Computed values

Crystal; Space group; System; Theory; Result; lab value
delafossite copper indium oxide; -; -; optB88-vdW; mean atomic volume 14.4 Å3/atom; volume 13.60 Å³/atom (diffraction)
iron monoboride (FeB); I41/amd, No. 141; -; revTPSS; mean atomic volume 7.8 Å3/atom; FeB (Pnma): volume 8.23 Å³/atom (300 K, diffraction)
Li2Ag3In3; Cm, No. 8; -; PET-OMAD-S (machine-learned potential); "Voigt–Reuss–Hill shear modulus 25.11 GPa; modulus of elasticity (Hill average) 66.42 GPa; ν (Hill average) 0.322; longitudinal acoustic velocity (polycrystalline average) 3.495 km s⁻¹; v_t (polycrystal) 1.789 km s⁻¹; elastic-constant Debye temperature T_D 227.5 K"; -
NaSn2AsBr2; P-6m2, No. 187; -; SevenNet-l3i5 (machine-learned potential); bulk modulus 27 GPa; -
Hg2ZnSe3; C2, No. 5; -; PBE; d_avg (Se site to first-shell neighbours) 2.524 Å; -
MgZn2O3; Cm, No. 8; (100) biaxial strain, ε_∥ = +3.6%, ε_⊥ = 0; r2SCAN; "average nearest-neighbor distance 2.016 Å; minimum distance from Zn to its nearest neighbors 2.010 Å; maximum first-shell Zn–neighbour separation r_max 2.040 Å"; -
ordered ZnS0.75Se0.25; P3m1, No. 156; -; AM05; theoretical minimum direct energy gap 1.594 eV; -
Ti3NiSi4; Pm; -; PBEsol; "unit cell dimension a 4.940 Å; b lattice parameter 3.869 Å; lattice parameter c 5.907 Å; ρ 4.751 g/cc; average nearest-neighbor distance 2.427 Å; β (conventional cell) 103.1 deg"; -
CuAu-ordered Ga0.5Al0.5N; -; (110) biaxial strain, ε_∥ = -1.5%, ε_⊥ = 0; SevenNet-l3i5 (machine-learned potential); "strain-induced change in total energy 6.376 meV atom⁻¹; average in-plane stress (tensile positive) -6.302 GPa"; -
NiAs-type chromium monoarsenide; -; -; LDA; "density of states N(E) averaged over approximately E_F ± 0.2 eV 0.731 states/eV per atom; mean Fermi speed 3.075 10⁵ m/s; spin polarization near the Fermi level 18.11 %; largest local spin magnetic moment μ_spin 2.012 Bohr magnetons"; CrAs (MnP type, Pnma): ordered moment 1.7 μB (for Cr, double-helical magnetic order)
YLuSe2F2; R-3m, No. 166; -; r2SCAN+D3(BJ); hole effective mass m_h* harmonically averaged over directions 0.433 m_e; -
rock-salt caesium chloride; Fm-3m, No. 225; -; PBE; mean atomic volume 44.2 Å3/atom; volume 43.24 Å³/atom (diffraction)